DFT results

the CaCuBi(101̄0) surface in P6₃mc, No. 186 (4.0 Å thick film) was studied in HSE12+SOC, where its calculated direct gap E_g,dir equals 1.036 eV.
Within MS2, NaAgC₂ in P4/mmm, No. 123 is found to have a calculated direct gap E_g,dir of 1.870 eV.
Within N12-SX, the Rb₂AgCoCl₆(101̄0) surface in P3̄m1, No. 164 (5.9 Å thick film) is found to have a calculated direct gap E_g,dir of 2.671 eV.
the YInSe₃(010) surface in P2₁/m, No. 11 (8.3 Å thick film) was studied in DFT (r2SCAN), where its calculated direct gap E_g,dir equals 1.845 eV.
Within DFT (r2SCAN), the Cd₄HgSeTe₄(100) surface in Imm2, No. 44 (9.1 Å thick film) is found to have a calculated direct gap E_g,dir of 1.592 eV.
Within BEEF-vdW, AcZnAsO in P4/nmm, No. 129 is found to have a calculated direct gap E_g,dir of 0.412 eV.
Within BEEF-vdW, the Na₂HgF₄(010) surface in C2/m, No. 12 (8.5 Å thick film) is found to have a calculated direct gap E_g,dir of 2.199 eV.
Within optB88-vdW, the CaAg₄P₂(001) surface in P4₂/mnm, No. 136 (4.1 Å thick film) is found to have a calculated direct gap E_g,dir of 0.630 eV.
the MgPb₂SSe₂(112̄0) surface in P3m1, No. 156 (8.2 Å thick film) was studied in sX-LDA, where its calculated direct gap E_g,dir equals 2.062 eV.
the KPbF₂Br(100) surface in Cmcm, No. 63 (8.9 Å thick film) was studied in hybrid DFT (HSE06), where its calculated direct gap E_g,dir equals 5.000 eV.
the Pb₃CdSeTe₃(010) surface in Cm, No. 8 (11.0 Å thick film) was studied in hybrid DFT (HSE06), where its calculated direct gap E_g,dir equals 1.184 eV.
The (11-20) surface of Cd2ZnS2Te in P3m1 (4.1 Å film) was studied in HSE03+SOC, where its calculated direct gap E_g,dir equals 2.877 eV.
Within r2SCAN+rVV10, the (001) surface of BaAu2SiSe4 in I222 (8.2 Å film) is found to have a calculated direct gap E_g,dir of 2.041 eV.
Experimentally, HgS (P3221) has a band gap of 2.0 eV. Within HSEsol, mercury sulfide in Pmn2₁, No. 31 is found to have a calculated direct gap E_g,dir of 1.418 eV and a median optical excitation energy of 4.605 eV.
Within HSEsol, a sheet of InClBr2 in C2 (3 layers) is found to have a calculated direct gap E_g,dir of 4.198 eV.
Experiment gives bulk RuP4 (r, CdP4 type, P21/c) a band gap of 0.38 eV (powder, 300 to 500 K, thermal gap, twice the resistivity activation energy, resistivity vs temperature). the α-ruthenium tetraphosphide(010) surface (11.6 Å thick film) was studied in DFT-PBEsol, where its calculated direct gap E_g,dir equals 0.290 eV.
the KGeO₆I(112̄0) surface in P312, No. 149 (5.0 Å thick film) was studied in hybrid DFT (HSE06), where its calculated direct gap E_g,dir equals 3.119 eV.
The (010) surface of K2BeO2 in P21/c (5.7 Å film) was studied in DFT-PBEsol, where its calculated direct gap E_g,dir equals 1.993 eV.
the CaLaPTe(112̄0) surface in R3m, No. 160 (19.5 Å thick film) was studied in hybrid DFT (HSE06), where its calculated direct gap E_g,dir equals 1.301 eV.
Fr₂TaOCl₅ in I4mm, No. 107 was studied in hybrid DFT (HSE06), where its calculated direct gap E_g,dir equals 4.255 eV and its hole effective mass (harmonic mean over directions) equals 2.366 m₀.
the Cs₂PdS₂(010) surface in Immm, No. 71 (18.4 Å thick film) was studied in r2SCAN+SOC, where its calculated direct gap E_g,dir equals 0.879 eV.
The (11-20) surface of RbZnP in P-6m2 (6.1 Å film) was studied in HISS+SOC, where its calculated direct gap E_g,dir equals 1.968 eV.
the Cd₃STe₂(112̄0) surface in P3m1, No. 156 (4.4 Å thick film) was studied in hybrid DFT (HSE06), where its calculated direct gap E_g,dir equals 2.854 eV.
the potassium monophosphide(100) surface in P2₁2₁2₁, No. 19 (9.0 Å thick film) was studied in HISS, where its calculated direct gap E_g,dir equals 0.425 eV.